With optPBE-vdW, we obtain for triclinic C₉H₁₁NO₃ in P1 (P = 1 GPa) a volume of 8.7 Å³/atom. In experiments on C9H11NO3 (P1) at ambient pressure, the volume is 9.32 Å³/atom (173 K, diffraction).
Calculations on monoclinic Sn₈S₄SeTe₃ in C2/m (-1% strain applied along the [001] axis) with r2SCAN meta-GGA yield a volume of 27.5 Å³/atom.
With DFT (PBEsol), we obtain for Zr2PdSi2 in Immm (+1% uniaxial strain along [010]) a volume of 16.7 Å³/atom.
With r²SCAN+SOC, we obtain for RhTi4Al5 in P4/mmm a volume of 15.6 Å³/atom.
Calculations on tetragonal Ti₄CoCu₃ in I4mm (biaxially strained by -1.6% in the (001) plane) with EAM (force field) yield a volume of 14.6 Å³/atom.
Calculations on orthorhombic CaMoN₂ in Pmmn with DFT (PBEsol) yield a volume of 12.4 Å³/atom.
With PET-MAD-S 1.6+D3(BJ) (machine-learned potential), we obtain for GeF4 in C2/c a volume of 13.8 Å³/atom. In experiments on GeF4 (I-43m), the volume is 16.50 Å³/atom (diffraction).
With OFR2, we obtain for L1₁-ordered PtCu (biaxially strained by +1.6% in the (101̄0) plane) a volume of 13.7 Å³/atom.